Calculated properties

When ZrTiIn2 (P4/mmm) is calculated with DFT-r2SCAN, the shear modulus G is 59.2 GPa, the modulus of elasticity in tension is 147 GPa, the Poisson's ratio is 0.25, the ρ_calc is 7.41 g/cm^3, the bulk modulus is 96.3 GPa and the AU is 0.48. When Sr2NiRuIn4 (Amm2) is calculated with DFT-r2SCAN, the shear modulus G is 27.9 GPa, the modulus of elasticity in tension is 71.0 GPa, the Poisson's ratio is 0.27, the ρ_calc is 6.87 g/cm^3, the bulk modulus is 48.4 GPa and the AU is 1.0. When Fe2Sb3Se (Pm) is calculated with DFT-r2SCAN, the shear modulus G is 56.5 GPa, the modulus of elasticity in tension is 130 GPa, the Poisson's ratio is 0.15, the ρ_calc is 7.65 g/cm^3, the bulk modulus is 58.5 GPa and the AU is 1.6. We ran DFT-r2SCAN on VIr5Al4 (P4/mmm) and found that its shear modulus G is 138 GPa, its modulus of elasticity in tension is 350 GPa, its Poisson's ratio is 0.27, its ρ_calc is 13.8 g/cm^3, its bulk modulus is 252 GPa and its AU is 0.23. We ran r2SCAN+U on Cs2NaVF6 (C2/m) and found that its shear modulus G is 18.4 GPa, its modulus of elasticity in tension is 47.6 GPa, its Poisson's ratio is 0.30, its ρ_calc is 4.38 g/cm^3, its bulk modulus is 38.8 GPa and its AU is 0.10. When Zr2Ti2BiSb (I4mm) is calculated with DFT-r2SCAN, the shear modulus G is 42.3 GPa, the modulus of elasticity in tension is 113 GPa, the Poisson's ratio is 0.33, the ρ_calc is 7.92 g/cm^3, the bulk modulus is 112 GPa and the AU is 1.6. In the lab, RbF (Fm-3m) shows a shear modulus of 12.84 GPa (NaCl structure, polycrystal, 298 K, Voigt-Reuss-Hill average of single-crystal constants, from single-crystal elastic constants), a Young's modulus of 33.35 GPa (NaCl structure, polycrystal, 298 K, Voigt-Reuss-Hill average of single-crystal constants, from single-crystal elastic constants), a Poisson's ratio of 0.299 (NaCl structure, polycrystal, 298 K, Voigt-Reuss-Hill average of single-crystal constants, from single-crystal elastic constants), a density of 3.86 g/cm³ (halite type) and a bulk modulus of 26.2 GPa. When rock-salt RbF (Fm-3m) is calculated with DFT-r2SCAN, the shear modulus G is 14.1 GPa, the modulus of elasticity in tension is 36.7 GPa, the Poisson's ratio is 0.30, the ρ_calc is 3.88 g/cm^3, the bulk modulus is 30.4 GPa and the AU is 1.4. When RhPtAl (Pnma) is calculated with DFT-r2SCAN, the shear modulus G is 87.8 GPa, the modulus of elasticity in tension is 233 GPa, the Poisson's ratio is 0.33, the ρ_calc is 12.8 g/cm^3, the bulk modulus is 226 GPa and the AU is 0.10. We ran DFT-r2SCAN on La3Co4Ge4 (I-43m) and found that its shear modulus G is 54.4 GPa, its modulus of elasticity in tension is 137 GPa, its Poisson's ratio is 0.26, its ρ_calc is 7.60 g/cm^3, its bulk modulus is 96.1 GPa and its AU is 0.10. We ran r2SCAN+U on InMoOF2 (P4/mmm) and found that its shear modulus G is 41.3 GPa, its modulus of elasticity in tension is 110 GPa, its Poisson's ratio is 0.33, its ρ_calc is 5.90 g/cm^3, its bulk modulus is 109 GPa and its AU is 3.3. We ran DFT-r2SCAN on Ti3Ta2Co2 (C2/m) and found that its shear modulus G is 48.1 GPa, its modulus of elasticity in tension is 131 GPa, its Poisson's ratio is 0.37, its ρ_calc is 9.65 g/cm^3, its bulk modulus is 163 GPa and its AU is 2.2. We ran DFT-r2SCAN on SrLaAuIn (F-43m) and found that its shear modulus G is 15.4 GPa, its modulus of elasticity in tension is 41.7 GPa, its Poisson's ratio is 0.36, its ρ_calc is 7.55 g/cm^3, its bulk modulus is 48.2 GPa and its AU is 1.5. We ran DFT-r2SCAN on La21Mn8Si7C12 (Fm-3m) and found that its shear modulus G is 40.8 GPa, its modulus of elasticity in tension is 102 GPa, its Poisson's ratio is 0.25, its ρ_calc is 5.79 g/cm^3, its bulk modulus is 66.6 GPa and its AU is 0.04. When HfNbB3 (Cmcm) is calculated with DFT-r2SCAN, the shear modulus G is 231 GPa, the modulus of elasticity in tension is 537 GPa, the Poisson's ratio is 0.16, the ρ_calc is 9.62 g/cm^3, the bulk modulus is 264 GPa and the AU is 0.11. When La2NiRh4Sb3 (P-4m2) is calculated with DFT-r2SCAN, the shear modulus G is 36.1 GPa, the modulus of elasticity in tension is 98.9 GPa, the Poisson's ratio is 0.37, the ρ_calc is 8.97 g/cm^3, the bulk modulus is 125 GPa and the AU is 0.48. When Ti3Fe2Rh (P4/mmm) is calculated with DFT-r2SCAN, the shear modulus G is 81.5 GPa, the modulus of elasticity in tension is 208 GPa, the Poisson's ratio is 0.28, the ρ_calc is 7.21 g/cm^3, the bulk modulus is 156 GPa and the AU is 0.14. Experimentally, HoGa3 (δ, β-PuAl3 type, P63/mmc) has a density of 8.26 g/cm³ (X-ray diffraction). When HoGa3 (P63/mmc) is calculated with DFT-r2SCAN, the shear modulus G is 54.0 GPa, the modulus of elasticity in tension is 132 GPa, the Poisson's ratio is 0.22, the ρ_calc is 8.32 g/cm^3, the bulk modulus is 78.6 GPa and the AU is 0.07. We ran DFT-r2SCAN on Sc5As2Te2 (Cmce) and found that its shear modulus G is 41.3 GPa, its modulus of elasticity in tension is 104 GPa, its Poisson's ratio is 0.26, its ρ_calc is 5.31 g/cm^3, its bulk modulus is 70.7 GPa and its AU is 0.16. Experiment gives CsMnO4 (Pnma) a density of 3.597 g/cm³ (orthorhombic). When cesium permanganate (Pnma) is calculated with DFT-r2SCAN, the shear modulus G is 6.8 GPa, the modulus of elasticity in tension is 17.9 GPa, the Poisson's ratio is 0.32, the ρ_calc is 3.64 g/cm^3, the bulk modulus is 16.2 GPa and the AU is 1.2. Experimentally, SrSiO3 (Pm-3m) has a bulk modulus of 211 GPa (diamond-anvil cell P-V data). Experimentally, SrSiO3 (hexagonal SrSiO3) has a density of 3.65 g/cm³ (single crystal). When delta-strontium metasilicate is calculated with DFT-r2SCAN, the shear modulus G is 36.0 GPa, the modulus of elasticity in tension is 92.9 GPa, the Poisson's ratio is 0.29, the ρ_calc is 3.84 g/cm^3, the bulk modulus is 71.2 GPa and the AU is 1.2. We ran DFT-r2SCAN on Ca6SnO8 (Fm-3m) and found that its shear modulus G is 70.7 GPa, its modulus of elasticity in tension is 174 GPa, its Poisson's ratio is 0.23, its ρ_calc is 3.75 g/cm^3, its bulk modulus is 108 GPa and its AU is 0.01. When half-Heusler TiIrSb is calculated with DFT-r2SCAN, the shear modulus G is 71.1 GPa, the modulus of elasticity in tension is 188 GPa, the Poisson's ratio is 0.32, the ρ_calc is 10.4 g/cm^3, the bulk modulus is 172 GPa and the AU is 0.04. We ran DFT-r2SCAN on Y3Pt4Zn2 (C2/m) and found that its shear modulus G is 26.6 GPa, its modulus of elasticity in tension is 74.0 GPa, its Poisson's ratio is 0.39, its ρ_calc is 10.9 g/cm^3, its bulk modulus is 107 GPa and its AU is 1.6. When IST (P-3m1) is calculated with r2SCAN+rVV10, the shear modulus G is 26.9 GPa, the modulus of elasticity in tension is 69.2 GPa, the Poisson's ratio is 0.29, the ρ_calc is 6.93 g/cm^3, the bulk modulus is 54.1 GPa and the AU is 0.34.